When CdZn4Te5 in I-4m2, #119 (+1.5% biaxial strain parallel to (001)) is calculated with B3LYP, the calculated smallest direct gap is 1.787 eV.
When In4AlP4As in Imm2, #44 (constrained to the Ga4AlP4As lattice) is calculated with PBEsol, the calculated smallest direct gap is 1.248 eV.
We ran r2SCAN on Ge3Si in P-6m2, #187 and found that its calculated smallest direct gap is 0.566 eV.
When Si3Ge5 in Pm is calculated with HSE06@PBE, the calculated smallest direct gap is 0.941 eV.
In the lab, La2O3 (C-form, Ia-3) shows an optical gap of 5.6 eV (film, onset of strong absorption, UV absorption edge). When hexagonal lanthanum sesquioxide is calculated with HSEsol, the calculated smallest direct gap is 5.409 eV.
When 2H-SiGe (+1.2% uniaxial strain parallel to [11-20]) is calculated with PBE0 (remark: doubtful: the step to a band edge, which was taken from another method's bands, may not hold here), the calculated smallest direct gap is 1.643 eV.
We ran HSEsol on Sc3In2AlN6 in P3m1 and found that its calculated smallest direct gap is 2.327 eV.
In experiments on In0.5Ga0.5N (alloy, wurtzite, P63mc), the band gap is 1.75 eV (film, 295 K, optical absorption). When GaInN2 in P3m1, #156 (under 0.5 GPa) is calculated with r²SCAN+D3(BJ), the calculated smallest direct gap is 0.706 eV.
We ran HSE06@PBE on GeSiO4 in Cmmm and found that its calculated smallest direct gap is 4.900 eV.
When ScBiAl2O6 in P-3m1, #164 is calculated with HSEsol, the calculated smallest direct gap is 3.607 eV.
When a sheet of Ga2TeSe is calculated with LDA, the calculated smallest direct gap is 1.224 eV.
When BaSrZrSnO6 in F-43m, #216 (-1.2% biaxial strain parallel to (001)) is calculated with LDA, the calculated smallest direct gap is 4.436 eV.